{"formula": "rock-salt potassium chloride", "sg": "Fm-3m, #225", "xc": "LDA", "mean electronic relative permittivity": 2.514, "long-wavelength refractive index (mean over directions)": 1.585, "birefringence (extraordinary less ordinary index)": 0.000, "lab value": "electronic permittivity 2.17, refractive index 1.47 (infrared)"}
{"formula": "rock-salt calcium sulfide", "xc": "PBE", "mean electronic relative permittivity": 4.989, "long-wavelength refractive index (mean over directions)": 2.234, "birefringence (extraordinary less ordinary index)": 0.000}
{"formula": "YSc2InN4", "sg": "P2/m, #10", "xc": "PBEsol", "remark": "doubtful", "mean electronic relative permittivity": 10.13}
{"formula": "LiH", "sg": "Fm-3m", "xc": "PBE+D3", "mean electronic relative permittivity": 4.511, "long-wavelength refractive index (mean over directions)": 2.124, "birefringence (extraordinary less ordinary index)": 0.000, "lab value": "electronic permittivity 3.6 (low temperature), refractive index 1.9 (prism indices at 436-589 nm extrapolated to infinite wavelength)"}
{"formula": "ordered Hf0.5Zr0.5O2", "sg": "P-4m2, #115", "case": "+0.8% (001) biaxial strain", "xc": "PBE", "mean electronic relative permittivity": 5.270, "long-wavelength refractive index (mean over directions)": 2.296, "birefringence (extraordinary less ordinary index)": -0.156}
{"formula": "Ca2ZnN2", "sg": "I4/mmm", "case": "+2.4% uniaxial strain along [110]", "xc": "PBE", "remark": "doubtful", "mean electronic relative permittivity": 6.286, "long-wavelength refractive index (mean over directions)": 2.507}
{"formula": "ZrSiC2", "sg": "P3m1, #156", "case": "under uniaxial strain of +3% in the [1-100] direction", "xc": "PBE", "remark": "doubtful", "mean electronic relative permittivity": 15.59, "long-wavelength refractive index (mean over directions)": 3.948}
{"formula": "InGaAl2N4", "sg": "P3m1", "case": "+1% uniaxial strain along [0001]", "xc": "PBE", "remark": "doubtful", "mean electronic relative permittivity": 5.912, "long-wavelength refractive index (mean over directions)": 2.431}